| Compound | Symmetry | System | expt. | Method | Remark | Volume per atom [A^3/atom] |
|---|---|---|---|---|---|---|
| PdGa$_5$ | I4/mcm | - | volume = 17.33 Å³/atom (diffraction) | DFT-r2SCAN | - | 17 |
| ordered Ga$_{0.25}$Al$_{0.75}$P | Amm2 | - | - | PET-OMat-S (machine-learned potential) | - | 21 |
| ordered Sn$_{1.5}$Si$_{1.5}$N$_4$ | Pm | - | - | DFT-r2SCAN | - | 13 |
| NpNi$_2$ | R$\bar{3}$m | - | NpNi2 (Fd-3m): volume = 14.90 Å³/atom (diffraction) | DFT-PBEsol | - | 14 |
| CsTaAs$_2$O$_8$ | C2/m | - | - | DFT-HSE06 | - | 19 |
| Hf$_3$Zr$_6$Ti$_3$Fe$_2$Se$_4$ | P31m | under 3 GPa | - | r²SCAN+rVV10 | - | 18 |
| GeCl$_3$ | R$\bar{3}$ | - | - | r²SCAN+D3(BJ) | - | 30 |
| Ta$_3$Pt$_4$Cu | Pmmm | - | - | DFT-r2SCAN | - | 16 |
| MnCr$_3$Co | I4mm | - | - | DFT-PBEsol | - | 11 |
| Zr$_3$Sb | I$\bar{4}$ | - | - | BEEF-vdW | - | 23 |
| MoAu$_4$ | I4/mmm | - | - | PET-MAD-S 1.6 (machine-learned potential) | - | 17 |
| ordered Nb$_{0.75}$Ta$_{0.25}$O$_2$ | Pmmm | - | - | DFT-PBEsol | - | 12 |
| Hf$_3$NbCN$_2$ | Imm2 | [001] axis strained uniaxially by -1% | - | DFT-r2SCAN | - | 13 |
| Ba$_3$Ni$_2$O$_6$ | I4/mmm | - | - | DFT-PBEsol | - | 15 |
| CdHgZn2S4 | I-42m | -1% uniaxial strain along [001] | - | Stillinger-Weber (force field) | - | 22 |
| MnRu3Ga4 | P4/mmm | - | - | DFT-PBEsol | - | 13 |
| Li$_3$PSSe$_3$ | Cm | - | - | DFT-HSE06 | - | 22 |
| As$_4$PbS$_8$ | F$\bar{4}$3m | under 4.5 GPa | - | DFT-r2SCAN | - | 22 |
| Br3F | Cmc21 | at 2 GPa | - | HSE06+D3 | - | 26 |
| Cu$_3$GeO$_4$ | I$\bar{4}$2m | - | - | SevenNet-0 (machine-learned potential) | - | 12 |
| C$_5$H$_{13}$N$_3$O$_3$ | P$\bar{1}$ | - | volume = 9.02 Å³/atom (120 K, diffraction) | rVV10 | doubtful: the cell isn't fully relaxed | 9 |
| Zr2Ni12Si7 | P-3 | -1.2% biaxial strain in the (11-20) plane | - | PET-OMAD-S (machine-learned potential) | - | 12 |
| Rb4PtAs2 | R-3m | at 3 GPa | - | vdW-DF3-opt2 | - | 34 |
| SrCu$_2$GeO$_4$ | I$\bar{4}$2m | - | - | TM | - | 13 |
| Ta$_8$Re | I4/mmm | - | - | DFT-r2SCAN | - | 18 |
| PbSi4C4Sn | Cm | - | - | DFT-r2SCAN | - | 14 |
| IrSn2 | Fm-3m | - | volume = 21.22 Å³/atom (diffraction) | DFT (LDA) | - | 21 |
| Hf3Te2 | I4/mmm | +1.2% biaxial strain in the (001) plane | - | rVV10 | - | 26 |
| NiAgCu$_2$ | P2/m | (100) biaxial strain, ε = -1% | - | SOGGA | - | 12 |
| CuSn$_2$O$_3$ | P4mm | [110] axis strained uniaxially by -1.5% | - | r²SCAN+D3(BJ) | - | 16 |
| BaLaMnO$_4$ | I4mm | - | - | DFT-r2SCAN | - | 14 |
| LiCdInSe3 | Cm | - | - | MACE-MPA-0 (machine-learned potential) | - | 28 |